We ran DFT (r2SCAN) on ordered Ga0.25Al0.75N [No. 6] and found that its calculated smallest direct gap is 4.224 eV. Experiment gives Ga0.25Al0.75N (alloy, P63mc) a band gap of 5.2 eV (film, doped, 295 K, photoluminescence).
When wurtzite zinc(II) oxide ([0001] axis strained uniaxially by -1.5%) is calculated with DFT (PBEsol), the energy relative to the unstrained cell is 1.201 meV/atom and the uniaxial stress, positive in tension is -2.042 GPa.
When ordered Ba0.5Ca0.5TiO3 [No. 99] (using the BaSrTi2O6 cell parameters) is calculated with DFT (r2SCAN), the calculated smallest direct gap is 2.690 eV.
We ran HSEsol on S (sulphur) [No. 154] and found that its calculated band gap is 2.69 eV. In experiments on S (native sulfur, Fddd), the band gap is 2.6 eV (approximate).
We ran HSE06@PBE on AgBS2 [No. 160] and found that its calculated band gap is 1.43 eV.
When TiMg [P-6m2] is calculated with PET-OMat-S (machine-learned potential), the energy relative to the CuPt type structure is 5.94 meV/atom.
When TiGaAl [I41md] is calculated with DFT (PBEsol), the formation energy is -0.48 eV/atom.
We ran DFT (PBEsol) on TiPtSi [No. 62] ((010) biaxial strain, ε = +2%) and found that its energy relative to the unstrained cell is 11.19 meV/atom and its mean in-plane stress, positive in tension is 5.920 GPa.
We ran DFT (LDA) on CrTiCN [No. 8] ((001) biaxial strain, ε = -1.2%) and found that its net magnetic moment is 0.00 μB/atom.
When a 2D sheet of HfPtSe4 is calculated with DFT (r2SCAN), the electron affinity is 4.93 eV.
We ran DFT (r2SCAN) on Hf2Ti3VN6 [No. 8] and found that its volume is 10.2 Å³/atom.
When Ca2ScCoO5 [No. 46] is calculated with PBE+U, the calculated gap between filled and empty bands at the mesh's k-points, which can be wider than the band gap (0 if under 0.1 eV) is 1.65 eV.
When Cr3NiSb4 [P-3m1] is calculated with DFT (r2SCAN), the formation energy is -0.15 eV/atom.
When Hf4MoTa5Si6 [No. 143] is calculated with PET-OMAD-S (machine-learned potential), the bulk modulus is 176 GPa.
We ran DFT (PBE) on Co2Cu [No. 164] ((0001) biaxial strain, ε = +3%) and found that its net magnetic moment is 1.07 μB/atom.
We ran HSE06@PBE on Mg2Zn4SSe5 [No. 156] and found that its calculated band gap is 2.45 eV.
We ran DFT (PBE) on ordered CuIn0.5Al0.5O2 [No. 12] ([100] axis strained uniaxially by +1%) and found that its calculated smallest direct gap is 1.196 eV.
When W4S3Se5 [Cm] (+3% uniaxial strain along [010]) is calculated with PET-OMat-S+D3(BJ) (machine-learned potential), the volume is 19.4 Å³/atom.
When α-GeTe [R3m] (-1.5% biaxial strain in the (11-20) plane) is calculated with DFT (PBE), the volume is 27.3 Å³/atom. In the lab, unstrained GeTe (Fm-3m) shows a volume of 27.27 Å³/atom (diffraction).
We ran DFT (r2SCAN) on Ta4NbCr3C4 [No. 6] and found that its mean distance from the Cr site to its 3 nearest neighbours is 2.015 Å.
When Pr2MoN2O2 [No. 187] (at a pressure of 2.5 GPa) is calculated with DFT (r2SCAN), the net magnetic moment is 0.75 μB/atom.
When Pb2AlNbO6 [No. 123] is calculated with DFT (PBE) (remark: without LO-TO splitting), the highest zone-center phonon frequency is 682 cm-1.
When K2SeBr6 [Fm-3m] (-2% uniaxial strain along [111]) is calculated with DFT (PBE) (remark: doubtful), the hole mass (harmonic mean over directions) is 1.132 m_e.
When ordered Cd0.5Hg0.5Se [No. 156] ((11-20) biaxial strain, ε = -4.5%) is calculated with DFT (PBEsol), the lattice constant a is 4.249 Å, the lattice constant c is 6.744 Å, the density is 7.080 g/cm³, the mean distance to the nearest neighbour is 2.610 Å, the shortest distance from Se to its first shell of neighbours is 2.606 Å and the longest distance from Se to its first shell of neighbours is 2.659 Å.